First-principles data

Calculations on TlCrVCl6 (C2/m) with r²SCAN+U yield a volume per atom of 27 Å³ per atom.
With r2SCAN, we obtain for CoLaGe (P4/nmm, no. 129) a volume per atom of 21 Å³ per atom. In experiments on CoLaGe (P4/nmm), the volume is 20.60 Å³/atom (diffraction).
Calculations on MnPt7 (Fm-3m) with r2SCAN yield a volume per atom of 15 Å³ per atom.
With r²SCAN+U, we obtain for Pt<sub>3</sub>FeO<sub>6</sub> (Cmmm, no. 65) a volume per atom of 11 Å³ per atom.